DFT results

| formula | space group | case | method | result | lab value |
|---|---|---|---|---|---|
| PdRhAs | #189 | - | r²SCAN | calculated E$_{g}$ 0.00 eV | - |
| Rh$_{2}$Mo$_{2}$WNb | #44 | - | HSEsol | calculated E$_{g}$ 0.00 eV | - |
| Rh$_{3}$Mn$_{2}$Ge | #164 | - | r²SCAN | lowest optical phonon frequency at Γ (imaginary shown as negative) 149.6 1/cm | - |
| Ga$_{4}$Pb$_{4}$GeS$_{12}$ | #114 | biaxially strained by +3.6% in the (001) plane | HSE | calculated E$_{g}$ 3.32 eV | unstrained Ga4Pb4GeS12 (P-421c): band gap 2.28 eV (optical absorption edge) |
| ZnCd$_{3}$Se$_{2}$Te$_{2}$ | #160 | - | GGA-PBEsol | lowest optical phonon frequency at Γ (imaginary shown as negative) 25.98 1/cm | - |
| In$_{2}$AuPd$_{11}$Sc$_{2}$ | #139 | - | GGA-PBEsol | formation enthalpy -0.67 eV atom⁻¹ | - |
| GeSe2 | I-42d | - | r2SCANh | calculated E$_{g}$ 2.61 eV | GeSe2 (amorphous): optical gap 2.18 eV (298 K, Tauc gap) |
| Fe$_{2}$USi$_{2}$ | #139 | biaxially strained by +2.25% in the (001) plane | GGA-PBEsol | out-of-plane strain ε$_{⊥}$ for the (001) orientation -1.337 % | - |